Simulation summary

Tl4SrI6 (thallium strontium iodide) (space group P4/mnc, tetragonal) | r²SCAN+rVV10 | volume: 39 Å³/atom
Y2Ga3Ge3 (yttrium gallium germanide) (space group Amm2, orthorhombic) | r²SCAN+rVV10 | volume: 21 Å³/atom
Nb2N3 (space group P-4m2) | DFT-r2SCAN | volume: 10 Å³/atom
Pd6TlTe2 (palladium thallium telluride) (space group I4mm, tetragonal) | r²SCAN+rVV10 | volume: 19 Å³/atom
Li2CrF5 (lithium chromium fluoride) (space group C2/m, monoclinic) | r²SCAN+U | volume: 11 Å³/atom
TlCuO (space group I-4m2) | DFT-r2SCAN | volume: 19 Å³/atom
intermetallic TaFeRu2 (space group Fm-3m, cubic) | DFT-r2SCAN | volume: 15 Å³/atom
As1 K2 S3 Tl1 (space group P213, cubic) | r²SCAN+rVV10 | volume: 28 Å³/atom
Nb4Pd (space group Fmmm) | r²SCAN+rVV10 | volume: 17 Å³/atom
O15 Te3 W2 (space group C2/c, monoclinic) | DFT-r2SCAN | volume: 12 Å³/atom
CsScCl3 (cesium scandium chloride) (space group P63/mmc, hexagonal) | r²SCAN+rVV10 | volume: 28 Å³/atom; vs experimental value: volume = 28.28 Å³/atom (diffraction)
intermetallic Y3MgRu2 (space group P4/mmm, tetragonal) | r²SCAN+rVV10 | volume: 22 Å³/atom
Sr3TlN (strontium thallium nitride) (space group P63/mmc, hexagonal) | r²SCAN+rVV10 | volume: 30 Å³/atom
YAl2Ge2 (yttrium aluminum germanide) (space group P-3m1, trigonal) | DFT-PBE | volume: 21 Å³/atom; vs experimental value: volume = 20.52 Å³/atom (diffraction)
B1 C1 Y1 (space group C2/m, monoclinic) | DFT-r2SCAN | volume: 14 Å³/atom
BaN2 (barium nitride) (space group Pnma, orthorhombic) | r²SCAN+D3 | volume: 18 Å³/atom; vs experimental value: BaN2 (C2/c): volume = 18.39 Å³/atom (295 K, diffraction)
SrPdSi (space group P213) | DFT-r2SCAN | volume: 23 Å³/atom
Cl1 Cs2 Ge1 I3 (space group Cmc21, orthorhombic) | r²SCAN+rVV10 | volume: 43 Å³/atom
intermetallic SrPtAl (space group Pnma, orthorhombic) | DFT-r2SCAN | volume: 23 Å³/atom
F12 Lu1 Na3 Sb2 (space group P3, trigonal) | DFT-r2SCAN | volume: 13 Å³/atom
ZrIrSn (space group P-62m) | r²SCAN+rVV10 | volume: 19 Å³/atom; vs experimental value: volume = 18.88 Å³/atom (diffraction)
Cd1 K2 Si1 Te4 (space group C2, monoclinic) | r²SCAN+rVV10 | volume: 36 Å³/atom
K2PdTe2 (potassium palladium telluride) (space group Immm, orthorhombic) | r²SCAN+rVV10 | volume: 32 Å³/atom
LaTiTaO6 (lanthanum titanium tantalum oxide) (space group P321, trigonal) | DFT-r2SCAN | volume: 13 Å³/atom
NdPt2O4 (neodymium platinum oxide) (space group I41/a, tetragonal) | r²SCAN+rVV10 | volume: 13 Å³/atom
intermetallic K2PtBi2 (space group Cmcm, orthorhombic) | r²SCAN+rVV10 | volume: 33 Å³/atom
NaYOsH6 (sodium yttrium osmium hydride) (space group F-43m, cubic) | r²SCAN+rVV10 | volume: 10 Å³/atom
Sr3Ga2TiO8 (strontium gallium titanium oxide) (space group Pca21, orthorhombic) | DFT-r2SCAN | volume: 13 Å³/atom
intermetallic TiIrGa (space group Pnma, orthorhombic) | DFT-PBE | volume: 16 Å³/atom
ordered Hg0.5Cd0.5O (space group R-3m, rhombohedral) | r²SCAN+rVV10 | volume: 16 Å³/atom; vs experimental value: Hg0.5Cd0.5O (C2/m): volume = 15.04 Å³/atom (diffraction)
intermetallic SrNiPbSn3 (space group Cmcm, orthorhombic) | DFT-PBE | volume: 26 Å³/atom
O1-LiTiS2 | DFT-r2SCAN | volume: 16 Å³/atom; vs experimental value: volume = 16.03 Å³/atom (diffraction)